At the r2SCAN+D4 level, the (0001) rhombohedral Sb4S3 surface (space group R-3m) shows a surface energy of 0.1 J/m2.
According to r2SCAN+rVV10, monoclinic Sr3Ga2 (space group C2/c) has a bulk modulus of 29 GPa.
At the r2SCAN+rVV10 level, tetragonal ScZr4Te4 (space group I4/m) shows a largest atomic moment of 0.33 μB, a magnetisation of 0.07 T and a size of the spin polarisation at Fermi level of 3 %.
According to r²SCAN, orthorhombic BaCoSi2 (space group Pmmn) has a net magnetic moment of 0.0 μB/atom.
According to r²SCAN, tetragonal Ti4SiBi2 (space group I4/mcm) (remark: the magnetic order is undecided) has a net magnetic moment of 0.0 μB/atom.
According to r2SCAN+rVV10, the (010) orthorhombic Cu2GeSe2S surface (space group Cmc21) has a surface energy of 0.5 J/m2.
At the the study of adsorption in HSE06 (starting from r2SCAN's structures) level, the (100) perovskite GdCrO3 surface shows an adsorption energy of H by HSE06 of -0.46 eV.
At the r²SCAN level, the (001) tetragonal Sm2ErGa2 surface (space group P4/mbm) shows a surface energy of 1.3 J/m2.
At the r²SCAN level, the (130) orthorhombic Ca3Zn2Ge3 surface (space group Cmcm) shows a surface energy of 0.8 J/m2.
In experiments on In2S3 (I41/amd), the bulk modulus is 57 GPa (powder, 300 K, synchrotron X-ray diffraction in a diamond anvil cell). According to r2SCAN+rVV10, gamma-In2S3 (space group P-3m1) has a bulk modulus of 41 GPa.
At the r²SCAN level, trigonal SrRe2O8 (space group P-3m1) shows an elongation of the equilibrium shape of 1, a share of the equilibrium shape on its main form of face of 51 %, a formation energy of a 5 nm particle of -2.133 eV per atom and a share of the equilibrium shape on {0001} of 50.9 %.
According to r²SCAN, Y5Ge3 (space group P63/mcm) has a net magnetic moment of 0.0 μB/atom.